Calculated properties

Within MACE-MPA-0 (machine-learned potential), SnPb3S2Se2 [#8] is found to have a volume of 28 Å³/atom. W2ReS5Te [#8] was studied in rVV10, where its volume equals 20 Å³/atom. Within HSE06, GaAlB2As4 [Pm] is found to have a volume of 18 Å³/atom. Cu6SnMoSe4S4 [#44] was studied in r²SCAN, where its volume equals 21 Å³/atom. Within PET-OMat-S (machine-learned potential), BaMgS2 [#63] is found to have a volume of 27 Å³/atom. Within r²SCAN+D3(BJ), zinc-blende ZnSe [F-43m] is found to have a volume of 22 Å³/atom. In the lab, it shows a volume of 22.76 Å³/atom (diffraction). Pd5Au [P4/mmm] was studied in PET-OMat-S (machine-learned potential), where its volume equals 16 Å³/atom. Within GFN1-xTB (tight binding), ordered AlAs0.8Sb0.2 [#82] is found to have a volume of 22 Å³/atom. Pt2Cu2AsPS4 [#8] (at 12 GPa) was studied in r²SCAN, where its volume equals 16 Å³/atom. Zr2Se [#63] was studied in HSE06, where its volume equals 22 Å³/atom. Measurements on Zr2Se (Pnnm) find a volume of 19.91 Å³/atom (diffraction). Within PBEsol, chalcopyrite AgAlS2 (+2.4% biaxial strain in the (110) plane) is found to have a volume of 21 Å³/atom. When unstrained AgAlS2 (I-42d) is measured, the volume is 20.80 Å³/atom (diffraction). ordered Zr0.5Ti0.5Te2 [#10] was studied in LDA, where its volume equals 27 Å³/atom. Within rev-vdW-DF2, 1T-PdSe2 [#164] (at 20 GPa) is found to have a volume of 17 Å³/atom. As measured, PdSe2 (Pbca) at ambient pressure has a volume of 21.20 Å³/atom (diffraction). Within MS1, rhombohedral LaAlO3 [#167] is found to have a volume of 11 Å³/atom. When it is measured, the volume is 10.85 Å³/atom (diffraction). Within PET-OMat-S (machine-learned potential), MgPb2Sn3Te6 [#12] is found to have a volume of 33 Å³/atom. Within HSE06, Sn6SiC [#156] (-0.75% biaxial strain in the (0001) plane) is found to have a volume of 28 Å³/atom. Within PBEsol, SnGe6C [#160] is found to have a volume of 21 Å³/atom. TiV2Ru [#216] (at 3 GPa) was studied in r²SCAN, where its volume equals 14 Å³/atom. Ag2GeTe3 [#36] was studied in vdW-DF2, where its volume equals 36 Å³/atom. Within HSE06, TiLiB [Cmcm] is found to have a volume of 13 Å³/atom. Within PBEsol, wurtzite MgTe [P63mc] is found to have a volume of 33 Å³/atom. Experimentally, it has a volume of 33.00 Å³/atom (diffraction). Within r²SCAN, ZrRuGa [#74] is found to have a volume of 16 Å³/atom. Within TM, MgRh2PtB [#123] is found to have a volume of 14 Å³/atom. Within EAM (force field), TiNiCuAl [#216] (-1% biaxial strain in the (001) plane) is found to have a volume of 14 Å³/atom.